Simulation summary

In the lab, unstrained Ta2O5 (phase not stated) shows a band gap of 4.0 eV (approximate). When orthorhombic tantala in Pmm2 ((001) biaxial strain, ε = -2%) is calculated with PBE0@PBE, the computed band gap is 4.6 eV.
We ran rVV10 on PdAuAg6 in P4/mmm (-1% uniaxial strain along [001]) and found that its computed band gap is 0.0 eV.
We ran vdW-DF-C09 on monoclinic ZrTi3O8 in Cm ((010) biaxial strain, ε = -1.5%) and found that its hole conductivity effective mass (directional harmonic mean) is 2.442 mₑ.
When tetragonal Ca2TiRuO6 in P4/mmm is calculated with r2SCAN+rVV10, the density of states N(E) averaged over approximately E_F ± 0.2 eV is 0.120 states/eV per atom.
We ran SevenNet-0+D3(BJ) (machine-learned potential) on monoclinic MgZnAs2O7 in C2 (C2-ordered, unlike-pair fraction 100%) (remark: doubtful: the cell's symmetry or starting geometry may have kept it from a lower structure) and found that its mean atomic volume is 12 A^3/atom.
We ran DFT-PBEsol on cubic perovskite cesium calcium fluoride in Pm-3m and found that its computed band gap is 7.1 eV.
Measurements on AlAs (F-43m) find a volume of 22.67 Å³/atom (diffraction). We ran PET-MAD-S 1.6 (machine-learned potential) on wurtzite aluminum arsenide and found that its mean atomic volume is 23 A^3/atom.
We ran DFT-PBE on rhombohedral CaCdSn2O6 in R3 and found that its formation energy from the elements is -1.9 eV atom⁻¹.
When tetragonal PZT 50/50 in P4mm ((001) biaxial strain, ε = -2%) is calculated with SevenNet-l3i5+D3(BJ) (machine-learned potential), the mean atomic volume is 14 A^3/atom.
When tetragonal Sr2ZrTiO6 in P4/mmm is calculated with DFT-PBE, the formation energy from the elements is -3.2 eV atom⁻¹.
We ran DFT-PBE on orthorhombic ScInN2 in Pmmn and found that its hole conductivity effective mass (directional harmonic mean) is 0.590 mₑ, its VRH shear modulus G is 104.3 GPa, its modulus of elasticity (Hill average) is 261.6 GPa, its Poisson's ratio (Hill) is 0.254 and its polycrystalline longitudinal sound velocity is 7.062 km s⁻¹.
When orthorhombic Ge2SbS2I3 in Cmcm is calculated with rev-vdW-DF2, the mean atomic volume is 28 A^3/atom.
When tetragonal Ba2Zr2Ni3O8 in I4/mmm is calculated with DFT-PBEsol, the density of states N(E) averaged over approximately E_F ± 0.4 eV is 0.504 states/eV per atom, the spin polarization around the Fermi energy is -3.21 % and the largest local magnetic moment (spin contribution) is 0.175 μ_B.
We ran DFT (r2SCAN) on cubic double perovskite Cs2NaBiI6 ((111) biaxial strain, ε = +1.5%) (remark: doubtful) and found that its effective mass of electrons is 0.35 mₑ.
When tetragonal Sr4V3O10 in I4/mmm ((001) biaxial strain, ε = -0.5%) is calculated with DFT-PBE, the density of states N(E) averaged over approximately E_F ± 0.4 eV is 0.320 states/eV per atom, the spin polarization around the Fermi energy is 23.78 %, the largest local magnetic moment (spin contribution) is 0.449 μ_B, the ΔE vs. the undeformed cell is 0.420 meV/atom and the avg. in-plane stress (+ = tension) is -1.354 GPa.
When Sn4ZnSe5 in I4/mmm (at 3 GPa) is calculated with DFT (LDA), the density of states N(E) averaged over approximately E_F ± 0.2 eV is 0.120 states/eV per atom.
We ran DFT-PBEsol on orthorhombic Hf2ZrTaO8 in Amm2 (-1.5% uniaxial strain parallel to [010]) and found that its mean atomic volume is 11 A^3/atom.
When MgSnN2 in P3m1 is calculated with r2SCAN+D3(BJ), the softest optical mode frequency at q = 0 (negative if unstable) is 134.4 1/cm.
When orthorhombic In2Ga2AsP3 in Imm2 (under an applied pressure of 0.5 GPa) is calculated with DFT (r2SCAN), the computed band gap is 0.0 eV.
When rhombohedral ZrMoSi2 in R-3m is calculated with DFT-PBE (remark: without LO-TO splitting), the top zone-centre optical mode is 348 1/cm.
We ran r2SCAN+D4 on rhombohedral InBSb2 in R3m (remark: doubtful) and found that its mean Fermi speed is 4.375 10⁵ m/s.
We ran DFT-PBEsol on cubic Sr2CoMoO6 in Fm-3m and found that its computed band gap is 0.0 eV.
We ran PBE+SOC on NaCl-type hafnium carbide (+0.5% uniaxial strain parallel to [001]) and found that its mean atomic volume is 13 A^3/atom.
When orthorhombic MgHf2O5 in Cmcm ((010) biaxial strain, ε = -0.5%) is calculated with DFT-PBEsol, the ΔE vs. the undeformed cell is 0.653 meV/atom and the avg. in-plane stress (+ = tension) is -1.373 GPa.
When tetragonal TiTaPtZn in P4mm is calculated with DFT-PBE, the computed band gap is 0.0 eV.
We ran hybrid DFT (HSE06) on sarcopside-type Ni3P2O8 in P21/c (at 9 GPa) and found that its largest local magnetic moment (spin contribution) is 1.738 μ_B.
We ran SevenNet-l3i5 (machine-learned potential) on orthorhombic SnSi3C4 in Amm2 and found that its mean atomic volume is 12 A^3/atom.
When YSc2N3 in C2/m (+1% biaxial strain in the (001) plane) is calculated with DFT-PBE, the softest optical mode frequency at q = 0 (negative if unstable) is 131.7 1/cm.
We ran DFT-PBE on orthorhombic Al3SbP2As2 in Fmm2 (remark: without LO-TO splitting) and found that its top zone-centre optical mode is 422 1/cm.
We ran hybrid DFT (HSE06) on orthorhombic Sn3MoSe8 in Pmm2 and found that its computed band gap is 0.0 eV.
We ran SevenNet-0 (machine-learned potential) on orthorhombic Al4Ga2PNAs4 in C222 and found that its bulk elastic modulus is 74 GPa.
We ran DFT-PBE on tetragonal NiCuAl2 in P4/mmm ((001) biaxial strain, ε = +3%) (remark: without LO-TO splitting) and found that its top zone-centre optical mode is 367 1/cm.